Crystal; Space group; Case; Functional; Remark; Result; lab value
Nb2Hf4C3N3; P2/m, no. 10; V(Nb)^{0} (next to 4 C and 2 N), 24-atom simulation cell; HSE06; -; average DOS within approximately ±0.4 eV of the Fermi level 0.164 states/eV per atom; -
IrMgO4; Pnc2, no. 30; S(O) (next to 2 Ir and 1 Mg), 1 out of 16; PBEsol; -; average DOS within approximately ±0.4 eV of the Fermi level 0.645 states/eV per atom; -
ZnV2O6; Amm2; (110) surface, 3.7 Å film; OFR2; -; EA 4.76 eV; -
GaFe2Sr3O9; P-3m1, no. 164; V(Sr)^{0} (site 1 of 2), 45-atom simulation cell; r2SCAN; doubtful; "spin polarisation near the Fermi level -6.63 %; net spin magnetisation per cell 19.89 Bohr magnetons"; -
TiZr5N6; P-3m1, no. 164; V(N)^{0} (site 1 of 3), 36-atom simulation cell; HSE06; -; average DOS within approximately ±0.4 eV of the Fermi level 0.307 states/eV per atom; -
Y4AuCu2Zn; R-3m; (10-10) surface, 7.1 Å film; MS-PBEl; doubtful: it includes the strain energy of another functional's geometry; surface energy 1.21 J/m2; -
Ga2Ir2La; I4/mmm, no. 139; Ge(Ga), 1 out of 10; PBEsol; -; energy of substitution -0.40 eV; -
VO; -; (11-20)-oriented slab, slab thickness of about 9 Å; LDA; -; theoretical VBM–CBM gap 0.00 eV; -
RuZr5; P4/mmm, no. 123; Ti(Zr) (site 3 of 3), 1 out of 20; HSE06; -; average DOS within approximately ±0.4 eV of the Fermi level 0.844 states/eV per atom; -
Pb2SnS3; Immm; -; PET-OMAD-S (machine-learned potential); -; volume per atom 25.0 Å^3/atom; -
PtCo2Fe(100) slab; I-4m2, no. 119; 3.6 Å thick film; PET-OMat-S (machine-learned potential); -; surface energy 2.23 J/m2; -
fergusonite-type MoCaO4; -; Re(Mo), 1 out of 4; HSE06; -; "theoretical largest eigenvalue gap in the neighborhood of the Fermi level 2.942 eV; theoretical HOMO-LUMO gap 2.016 eV; net spin magnetisation per cell 1 Bohr magnetons; largest on-site spin moment 0.430 Bohr magnetons"; undoped MoCaO4 (I41/a): band gap 3.87 eV (powder, optical band gap)
In4P2AsSb; P3m1; Ge substituting for In (next to 3 P and 1 Sb), 1 in 16; r2SCAN; doubtful: the moment doesn't fit the electron count, so bands are partly filled on this k-mesh; "net spin magnetisation per cell 0.667 Bohr magnetons; largest on-site spin moment 0.098 Bohr magnetons"; -
CuS; F-43m; -; PBEsol+D3(BJ); -; average DOS within approximately ±0.4 eV of the Fermi level 0.716 states/eV per atom; -
Y2CI2; P-3m1, no. 164; ultrathin sheet, number of layers: 1; optB86b-vdW; -; ionisation energy 5.22 eV; -
NaC(010) slab; Immm, no. 71; 16.2 Å thick film; LDA; -; ionisation energy 5.30 eV; -